Crystal, Space group, Case, Method, Remark, Result, measured
O2-LiCoO2, P63mc, -1.5% biaxial strain in the (0001) plane, GGA-PBEsol, -, volume 7.8 Å³/atom, unstrained LiCoO2 (R-3m): volume = 8.06 Å³/atom (diffraction)
intermetallic HfCo2, Fd-3m, -, r²SCAN, doubtful, net moment 0.66 μB/atom, -
orthorhombic tridymite (silica), C222_1, -1.2% uniaxial strain along [100], GGA-PBE, -, longest distance from Si to its first shell of neighbours 1.627 Å, -
Ti2S3Se, P3m1, -, LDA, -, density of states within about 0.2 eV of the Fermi level 0.242 states/eV per atom, -
mercury antimonide (Hg3Sb), Pmmm, -, GGA-PBEsol, -, lowest optical phonon at the zone centre (negative if imaginary) -35.31 cm⁻¹, -
MoRu3, P-6m2, +3% uniaxial strain along [11-20], revPBE, -, density of states within about 0.2 eV of the Fermi level 0.979 states/eV per atom; mean Fermi velocity 4.564 10⁵ m/s, -
intermetallic CuIn, R-3m, at 5 GPa, GGA-PBE, -, volume 17.4 Å³/atom, -
YInSe2Cl2, -, sheet, GGA-PBE, -, mean distance to the nearest neighbour 2.595 Å; height between the outermost atoms 3.217 Å; lattice constant a 7.617 Å; lattice constant b 7.778 Å; mean distance from the Se site to its 3 nearest neighbours 2.749 Å, -
Al3B5As8, Pm, -, r²SCAN, -, energy of formation 0.06 eV/atom, -
HfTaSi3Ge, Cm, -, LDA, doubtful: it includes the strain energy of another functional's geometry, energy of formation -0.44 eV/atom, -
Na2FCl, P4/mmm, -, LAK, -, theoretical smallest direct gap 6.188 eV, -
scandium gallium oxide (ScGaO3), R-3, R-3 order with 25% unlike pairs, r²SCAN, doubtful: it includes the strain energy of another functional's geometry, energy relative to the R3c order -2.035 meV/atom, -
calcium osmium oxide (CaOsO3), I4/mcm, -, GGA-PBE, -, volume 12.1 Å³/atom, -
2H-WSSe, P63mc, -, PBE+D3(BJ), -, lattice constant a 3.214 Å; lattice constant c 12.43 Å; density 8.808 g/cm³; mean distance to the nearest neighbour 2.452 Å, -
SnGe2SiO8, Cmm2, -, LDA, -, lattice constant a 6.179 Å; lattice constant b 6.289 Å; lattice constant c 5.811 Å; density 6.178 g/cm³; mean distance to the nearest neighbour 1.834 Å, -
GeSiO4, P321, -, LDA, -, hole mass (harmonic mean over directions) 2.034 m_e, -
sodium lanthanum zirconium oxide (NaLaZr2O6), I-42m, -, MACE-MPA-0 (machine-learned potential), -, energy relative to the Imm2 structure 19.18 meV/atom, -
MgCd3S2Se2, P3m1, -, GGA-PBEsol, -, hole mass (harmonic mean over directions) 0.296 m_e; shear modulus (Hill average) 16.19 GPa; Young's modulus (Hill average) 44.22 GPa; elastic constant C11 77.75 GPa; elastic constant C12 46.70 GPa, -
titanium arsenide, Fm-3m, -, LDA, -, elastic constant C44 43.55 GPa; Poisson's ratio (Hill average) 0.275; longitudinal speed of sound in a polycrystal 6.124 km/s; transverse speed of sound in a polycrystal 3.412 km/s; elastic Debye temperature 444.9 K, -
Ge3Hf3N8, Imm2, -, mBJ, doubtful, hole mass (harmonic mean over directions) 2.496 m_e, -
NiAs-type CrSb, P63/mmc, -, GGA-PBE, -, volume 20.5 Å³/atom, volume = 19.88 Å³/atom (diffraction)
Ge5SiP6, Cm, +1.2% uniaxial strain along [100], PBE+D3(BJ), -, theoretical band gap 0.28 eV, -
PZT 50/50, P4/mmm, -, PBEsol+U, -, hole mass (harmonic mean over directions) 0.431 m_e, -
CsPbBr2I, Amm2, -, HSE06@PBE, -, theoretical band gap 2.10 eV, -